* monoclinic ordered Cs₀.₆Li₀.₄Br (Cm, #8), selenium substituting for bromine (Se_{Br}) (3-fold site), 1 in 15: r²SCAN lattice constant a 7.484 angstrom, unit cell dimension b 25.46 angstrom, lattice parameter c 4.411 angstrom, mean distance between the dopant and its 3 nearest neighbours 2.595 angstrom, atomic volume change ΔΩ/Ω0 -0.216 %
* tetragonal PbTe₃ (P4/nmm, #129): r²SCAN (remark: doubtful: the k-mesh, or the interpolation on it, may be too coarse) lattice constant a 4.497 angstrom, lattice parameter c 13.33 angstrom
* rhombohedral Ti₅Al₂C₃ (R3̄m, #166), antimony substituting for titanium (Sb_{Ti}) (site 3 of 3), 1 in 20: r²SCAN lattice constant a 3.070 angstrom, lattice parameter c 48.66 angstrom, mean distance between the dopant and its 3 nearest neighbours 2.299 angstrom, atomic volume change ΔΩ/Ω0 0.738 %
* triclinic Mn₂TiSe₄ (P1̄, #2): r²SCAN lattice constant a 3.733 angstrom, unit cell dimension b 6.613 angstrom, lattice parameter c 6.957 angstrom, calculated density 5.354 g cm⁻³, mean nearest-neighbour (NN) spacing 2.575 angstrom, mean interatomic distance between titanium and its 6 nearest neighbouring atoms 2.601 angstrom
* hexagonal HfMoN₂ (P6̄m2, #187), tungsten substituting for hafnium (W_{Hf}), 12.5% W: r²SCAN lattice constant a 3.607 angstrom, lattice parameter c 4.430 angstrom, mean distance between the dopant and its 5 nearest neighbours 2.077 angstrom, atomic volume change ΔΩ/Ω0 -0.912 %
* In4Ga4Se7Te (P1): r²SCAN+D3(BJ) lattice constant a 3.916 angstrom, unit cell dimension b 6.783 angstrom, lattice parameter c 17.18 angstrom
* Ga2AlNAs2 (P3m1), C substituting for N (next to 1 Al), 12.5% C: r²SCAN lattice constant a 3.740 angstrom, lattice parameter c 18.58 angstrom, average distance from the dopant atom to the nearest neighboring atom 1.949 angstrom, atomic volume change ΔΩ/Ω0 -0.164 %
* paramelaconite (Cu₄O₃): r²SCAN lattice constant a 5.803 angstrom, lattice parameter c 9.845 angstrom [experiment: a = 5.837, c = 9.932 Å (diffraction)]
* monoclinic Sc₃Al₃SiN₅ (Cm, #8), close pair: GGA-PBEsol lattice constant a 11.20 angstrom, unit cell dimension b 6.326 angstrom, lattice parameter c 9.997 angstrom, shortest Si–Si distance 2.312 angstrom
* LiCl, (110) film, about 12 Å thick: GGA-PBEsol lattice constant a 3.927 angstrom, unit cell dimension b 9.252 angstrom, mean nearest-neighbour (NN) spacing 2.270 angstrom, vertical height h between the lowest and highest atoms 10.37 angstrom
* Ag2CdSiS4 (Pmn21), Nb substituting for Cd, 1 in 4: r²SCAN lattice constant a 7.634 angstrom, unit cell dimension b 7.036 angstrom, lattice parameter c 6.580 angstrom, mean distance between the dopant and its 4 nearest neighbours 2.441 angstrom, atomic volume change ΔΩ/Ω0 -0.692 %
* trigonal InGa₅S₆ (P3m1, #156), lead substituting for indium (Pb_{In}), 1 in 4: r²SCAN+D3(BJ) lattice constant a 3.639 angstrom, lattice parameter c 23.59 angstrom, mean distance between the dopant and its 4 nearest neighbours 2.674 angstrom, atomic volume change ΔΩ/Ω0 0.869 %
* tetragonal ZnGa₃Al₁₂ (P4/mmm, #123): r²SCAN lattice constant a 4.033 angstrom, lattice parameter c 15.78 angstrom
* orthorhombic ordered Mo₀.₂₅W₀.₇₅Te₂ (Imm2, #44): r²SCAN+rVV10 lattice constant a 3.546 angstrom, unit cell dimension b 28.45 angstrom, lattice parameter c 6.142 angstrom
* hexagonal ZrIrSn (P6̄2c, #190), cadmium substituting for tin (Cd_{Sn}), 1 in 12: r²SCAN lattice constant a 7.369 angstrom, lattice parameter c 7.339 angstrom, mean distance between the dopant and its 4 nearest neighbours 2.773 angstrom, atomic volume change ΔΩ/Ω0 -0.199 %
* monoclinic ordered Sr₀.₂Ca₀.₈O (C2/m, #12), sulfur substituting for oxygen (S_{O}) (next to 4 Ca and 2 Sr), 1 in 15: HSE lattice constant a 11.57 angstrom, unit cell dimension b 3.496 angstrom, lattice parameter c 8.586 angstrom, mean distance between the dopant and its 6 nearest neighbours 2.655 angstrom, atomic volume change ΔΩ/Ω0 4.383 %